First-principles data

Compound, Space group, System, Method, Remark, Result, observed
TiCo2Ni, I-4m2, -, RPA@PBEsol, doubtful: it includes the strain energy of another functional's geometry, E_f -0.22 eV/atom, -
Ag₂ZnSiSe₂Te₂, C2, -, mBJ, -, theoretical direct band gap 1.174 eV, -
Cs₂Hg₂Se₃, C2/m, -, PET-OMAD-S (machine-learned potential), -, cell volume per atom 34.6 Å^3/atom, -
AlB₃Sb₄, R3m, -, r2SCAN meta-GGA, -, DOS near EF (about ±0.2 eV) 0.086 states/eV per atom, -
C₁₂H₁₂S₄, P2₁/c, P = 1 GPa, TASK, doubtful, average electron effective mass 9.22 m₀, -
Nb₂IrAl₅, C2/m, -, HSE03, -, cell volume per atom 15.8 Å^3/atom, -
YPd₅Al₄, P4/mmm, "under uniaxial strain of +1.5% in the [100] direction, other dimensions fixed", HISS, doubtful, DOS near EF (about ±0.2 eV) 0.304 states/eV per atom, -
Ba₂Li₂STeF₂, P4mm, -, HSE06 hybrid DFT, -, theoretical direct band gap 3.537 eV; median energy of optical transitions 7.049 eV, -
H₅NCl₂, Imm2, -, SevenNet-l3i5+D3(BJ) (machine-learned potential), -, Hill shear modulus 4.38 GPa; polycrystalline Young's modulus (Hill) 12.12 GPa; Hill-averaged Poisson ratio 0.383, -
Hf₄Mo, Fmmm, -, rev-vdW-DF2, -, DOS near EF (about ±0.2 eV) 1.445 states/eV per atom, -
Ti₅Au, P4/mmm, -, optB88-vdW, -, DOS near EF (about ±0.2 eV) 1.231 states/eV per atom, -
ordered Ga₀.₅Al₀.₅P₀.₅As₀.₅, P3m1, biaxially strained by +3% in the (0001) plane, DFT (PBEsol), -, cell parameter a 4.040 angstrom; lattice parameter c 6.375 angstrom; mass per unit volume 3.734 g/cc; average nearest-neighbor distance 2.416 angstrom; shortest Al nearest-neighbour distance 2.434 angstrom; largest Al–ligand distance in the first coordination shell 2.474 angstrom, -
InAlB2P4, P3m1, -, PET-MAD-S 1.6 (machine-learned potential), -, E_f -0.13 eV/atom, -
ZnGaSnBi3, Imm2, on the lattice of ZnGaSnSb3, r2SCAN meta-GGA, -, DOS near EF (about ±0.2 eV) 0.074 states/eV per atom; Hill shear modulus 19.35 GPa; polycrystalline Young's modulus (Hill) 52.65 GPa; Hill-averaged Poisson ratio 0.360; aggregate compressional wave velocity VP 3.345 km/s; aggregate shear-wave velocity VS 1.562 km/s, -
MnTiF₆, Fm3̄m, "under biaxial strain of -1.5% in the (111) plane, other dimensions fixed", PBEsol+DMFT, -, largest screened d-shell local moment in the paramagnetic phase 4.883 Bohr magnetons; largest instantaneous d-electron local moment 4.894 Bohr magnetons, -
Ca₂Ni₆SnC, R3̄m, biaxially strained by +2.4% in the (0001) plane, r2SCAN meta-GGA, -, cell volume per atom 15.4 Å^3/atom, -
TiSn₂VSe₃S₅, Pm, -, MS-PBEl, -, DOS near EF (about ±0.4 eV) 0.371 states/eV per atom; spin polarisation near the Fermi level 37.54 %; maximum site-projected spin moment 1.474 Bohr magnetons, -
AtIBr₂, Cmc2₁, P = 4 GPa, MGGAC, -, directionally averaged hole effective mass (harmonic mean) 1.548 m₀, -
HfCrN, P4/nmm, -, r2SCAN meta-GGA, -, cell volume per atom 11.8 Å^3/atom, -
MnFe2, Cmcm, -, DFT (PBEsol), -, cell volume per atom 10.0 Å^3/atom, -
ordered In₀.₅Ga₀.₅S₀.₇₅Se₀.₂₅, R3m, -, rev-vdW-DF2, -, cell volume per atom 25.1 Å^3/atom, -
Pb₂ZnO₂Cl₂, C2/m, in the unit cell of Sn₂ZnO₂Cl₂, r²SCAN+rVV10, -, directionally averaged hole effective mass (harmonic mean) 1.154 m₀, -
CaNiN, P4/mmm, "+1.6% uniaxial strain along [001], other dimensions held", r2SCAN meta-GGA, -, average nearest-neighbor distance 2.030 angstrom; shortest Ca nearest-neighbour distance 2.522 angstrom; largest Ca–ligand distance in the first coordination shell 2.522 angstrom, -
Ag5Cu3, P2/m, -, EAM (force field), -, cell volume per atom 15.4 Å^3/atom, -
In3GaAl3As7, R3m, -, HSE06 hybrid DFT, -, cell volume per atom 25.1 Å^3/atom, -
ScIn₂SiS₂, C2/c, P = 1 GPa, DFT (PBEsol), -, cell volume per atom 20.9 Å^3/atom, -
Ca₂NiPtO₆, P3̄m1, -, PBEsol+DMFT, -, largest screened d-shell local moment in the paramagnetic phase 0.056 Bohr magnetons; largest instantaneous d-electron local moment 1.176 Bohr magnetons, -
L12 Pt₃Ag, Pm3̄m, -, DFT (PBEsol), -, cell volume per atom 15.3 Å^3/atom, volume 14.83 Å³/atom (diffraction)
Ti₈C₂N₃, C2/m, -, TM, -, theoretical band gap 0.00 eV, -
K₃SF, Pm3̄m, -, r2SCAN meta-GGA, -, cell volume per atom 25.3 Å^3/atom, -
FeCo3Al2, P4/mmm, -, DFT (PBEsol), -, cell parameter a 2.824 angstrom; lattice parameter c 8.437 angstrom; mass per unit volume 7.072 g/cc; average nearest-neighbor distance 2.429 angstrom; shortest Al nearest-neighbour distance 2.450 angstrom; largest Al–ligand distance in the first coordination shell 2.469 angstrom, -
WSn₂Se₆, P6̄m2, -, DFT-LDA, doubtful: it includes the strain energy of another functional's geometry, E_f -0.14 eV/atom, -